DFT results

formula, space group, case, theory, remark, ionization energy [eV], experimental value
anatase HfO2, I41/amd, "(001) surface, 10.5 Å film", HSE06@PBE, -, 7.13, -
SnSiGe2, R3m, "(11-20) surface, 6.3 Å film, hydrogen-capped", PBE, -, 4.74, -
cubic boron phosphide, -, "(110)-oriented surface, film 4.8 angstroms in thickness", HSE06, "doubtful: the step to a band edge, which was taken from another method's bands, may not hold here", 6.14, -
ordered Ga0.2Al0.8As0.6Sb0.4, "R3m, No. 160", "(11-20)-oriented surface, film 4.2 angstroms in thickness", PBE, -, 5.33, -
AlBNAs, "R3m, No. 160", "(11-20)-oriented surface, film 8.1 angstroms in thickness", PBEsol, -, 4.87, -
ordered Cd0.2Zn0.8S0.2Se0.8, "Imm2, No. 44", "(100)-oriented surface, film 4.0 angstroms in thickness", RPBE, -, 5.68, -
alpha-PbO2-type GeO2, Pbcn, "(010) surface, 10.8 Å film", PBE0@PBE, -, 9.51, -
InTeI, -, "substitutional Sb on the Te site in a sheet, Sb doping level: 12.5%", HSE06@PBE, doubtful, 6.23, -
scheelite-type NaO4I, I41/a, "(001) surface, 5.7 Å film", HSEsol, -, 9.55, -
ZrGeTe4, "Cmc2_1, No. 36", "free-standing 2D crystal, layer count 2", LDA, -, 4.86, -
ordered Zr0.5Hf0.5Se2, "I-4m2, No. 119", "(100)-oriented surface, film 5.3 angstroms in thickness", HSE06, -, 6.36, -
α-cristobalite silica, "P4_12_12, No. 92", "(100)-oriented surface, film 10.2 angstroms in thickness", HSE06, -, 8.29, SiO2 (amorphous): ionisation energy = 9.4 eV
orthorhombic zinc germanium nitride, "Pna2_1, No. 33", "(010)-oriented surface, film 6.4 angstroms in thickness", PBEsol, -, 6.01, -
columbite titanium dioxide, -, "(001)-oriented surface, film 9.9 angstroms in thickness", PBE, -, 6.99, "TiO2 (P42/mnm): ionisation energy = 7.36 eV (single crystal, (001) face, photoelectron spectroscopy)"
Ga3TeS2, -, free-standing 2D crystal, PBEsol, -, 5.68, -
CdS, P63/mmc, "(11-20) surface, 15.3 Å film", vdW-DF-cx, -, 6.09, CdS (P63mc): ionisation energy = 7.21 eV